Simulation summary

Formula & Space group & Case & Method & Remark & Result & expt. \\
\hline
TaNbS2Se2 & - & sheet, -1% uniaxial strain along a shortest lattice vector & DFT (PBEsol) & - & density of states within about 0.2 eV of the Fermi level 0.520 states/eV per atom; energy relative to the unstrained cell 0.984 meV/atom; uniaxial stress, positive in tension -0.927 N/m & - \\
rhombohedral Pb$_2$Pt$_3$STe & R3m, no. 160 & uniaxial strain ε = -0.5% along [0001] & DFT (PBE) & doubtful & density of states within about 0.2 eV of the Fermi level 0.270 states/eV per atom & - \\
cubic niobium (Nb) & Im$\bar{3}$m, no. 229 & - & DFT (PBEsol) & - & density of states within about 0.2 eV of the Fermi level 1.491 states/eV per atom; mean Fermi velocity 5.703 10⁵ m/s & - \\
monoclinic As$_2$BaNi$_2$ & C2/m, no. 12 & - & DFT (PBEsol) & - & density of states within about 0.2 eV of the Fermi level 0.697 states/eV per atom & - \\
rock-salt ScS & Fm-3m & +1% biaxial strain in the (001) plane & DFT-LDA & - & density of states within about 0.2 eV of the Fermi level 0.558 states/eV per atom; mean Fermi velocity 6.922 10⁵ m/s & - \\
rhombohedral HfN$_5$Ti$_2$V$_2$ & R3m, no. 160 & under biaxial strain of +1.6% in the (0001) plane, other dimensions fixed & DFT (PBE) & - & density of states within about 0.2 eV of the Fermi level 0.651 states/eV per atom; energy relative to the unstrained cell 9.132 meV/atom; mean in-plane stress, positive in tension 9.122 GPa & - \\
B2 ruthenium monosilicide & - & - & DFT (PBEsol) & - & density of states within about 0.2 eV of the Fermi level 0.116 states/eV per atom; shear modulus (Hill average) 120.6 GPa; Young's modulus (Hill average) 316.2 GPa; energy relative to the P213 structure -13.73 meV/atom; Poisson's ratio (Hill average) 0.311; longitudinal speed of sound in a polycrystal 7.110 km/s & - \\
C15 Co$_2$Ti & Fd$\bar{3}$m, no. 227 & - & DFT-LDA & - & density of states within about 0.2 eV of the Fermi level 1.319 states/eV per atom & - \\
Fe2Ni3Ag3 & P4mm & - & LAK & - & density of states within about 0.2 eV of the Fermi level 0.782 states/eV per atom; largest spin moment on one atom 3.323 μB & - \\
PtCu3 & Pm-3m & - & PW91 & - & density of states within about 0.2 eV of the Fermi level 0.431 states/eV per atom; mean Fermi velocity 6.048 10⁵ m/s & - \\
Heusler Co$_2$MnSi & Fm$\bar{3}$m, no. 225 & - & DFT (r2SCAN) & - & density of states within about 0.2 eV of the Fermi level 0.276 states/eV per atom; mean Fermi velocity 5.730 10⁵ m/s; spin polarisation near the Fermi level 98.91 %; largest spin moment on one atom 3.165 μB & ordered moment = 3.57 μB (Heusler, for Mn) \\
monoclinic Ge$_3$Sn$_2$ & Cm, no. 8 & - & DFT-LDA & - & density of states within about 0.2 eV of the Fermi level 0.060 states/eV per atom & - \\
MnZnO2 & I41/amd & - & AM05 & - & density of states within about 0.2 eV of the Fermi level 0.084 states/eV per atom; spin polarisation near the Fermi level 58.65 %; largest spin moment on one atom 4.432 μB & - \\
cubic BLaRh$_3$ & Pm$\bar{3}$m, no. 221 & pressurized to 4 GPa & DFT (PBEsol) & - & density of states within about 0.2 eV of the Fermi level 0.681 states/eV per atom & - \\
trigonal CGe$_5$Si$_2$ & P3m1, no. 156 & under biaxial strain of -0.5% in the (0001) plane & DFT-LDA & - & density of states within about 0.2 eV of the Fermi level 0.087 states/eV per atom; energy relative to the unstrained cell 0.688 meV/atom; mean in-plane stress, positive in tension -1.029 GPa & - \\
tetragonal Fe$_2$GdSi$_2$ & I4/mmm, no. 139 & keeping the GdRu$_2$Si$_2$ lattice & r²SCAN+rVV10 & - & density of states within about 0.2 eV of the Fermi level 0.813 states/eV per atom; spin polarisation near the Fermi level -39.75 %; largest spin moment on one atom 6.806 μB & - \\
brucite-type CoH$_2$O$_2$ & - & under biaxial strain of -1.5% in the (0001) plane & DFT-LDA & doubtful: the average over energy may be far from the value at the Fermi level itself, and can even change the other way & density of states within about 0.2 eV of the Fermi level 0.826 states/eV per atom & - \\
fcc aluminum & - & - & rev-vdW-DF2 & - & density of states within about 0.2 eV of the Fermi level 0.395 states/eV per atom; mean Fermi velocity 15.13 10⁵ m/s; shear modulus (Hill average) 26.57 GPa; Young's modulus (Hill average) 71.10 GPa; elastic constant C11 103.7 GPa; elastic constant C12 57.76 GPa & shear modulus = 26 GPa (typical value), Young's modulus = 70 GPa (fcc), C11 = 106.8 GPa (single crystal, 300 K), C12 = 61.3 GPa (fcc) \\
rhombohedral CrGe$_4$Mn$_3$ & R3, no. 146 & under uniaxial strain of -3.6% in the [0001] direction, other dimensions fixed & DFT (PBE) & - & density of states within about 0.2 eV of the Fermi level 0.719 states/eV per atom; spin polarisation near the Fermi level 12.22 %; largest spin moment on one atom 1.871 μB; energy relative to the unstrained cell 11.23 meV/atom; uniaxial stress, positive in tension -7.749 GPa & - \\
rhombohedral Sb$_2$Ti$_3$W$_3$ & R32, no. 155 & - & DFT (PBEsol) & - & density of states within about 0.2 eV of the Fermi level 0.473 states/eV per atom & - \\
rhombohedral Co$_3$PdSi$_4$ & R3, no. 146 & - & SCAN & - & density of states within about 0.2 eV of the Fermi level 0.418 states/eV per atom & - \\
hexagonal B$_4$CrFe & P$\bar{6}$m2, no. 187 & uniaxial strain ε = +2% along [1$\bar{1}$00] & TPSS & - & density of states within about 0.2 eV of the Fermi level 0.467 states/eV per atom & - \\
monoclinic AlAs$_2$GaIn$_2$N$_2$ & P2, no. 3 & under uniaxial strain of +1.6% in the [010] direction, other dimensions fixed & DFT (PBE) & - & density of states within about 0.2 eV of the Fermi level 0.171 states/eV per atom; energy relative to the unstrained cell 1.570 meV/atom; uniaxial stress, positive in tension 1.665 GPa & - \\
tetragonal CuFeInMo & P4mm, no. 99 & - & DFT (PBE) & - & density of states within about 0.2 eV of the Fermi level 0.779 states/eV per atom; mean Fermi velocity 3.000 10⁵ m/s; spin polarisation near the Fermi level -9.44 %; largest spin moment on one atom 2.211 μB & - \\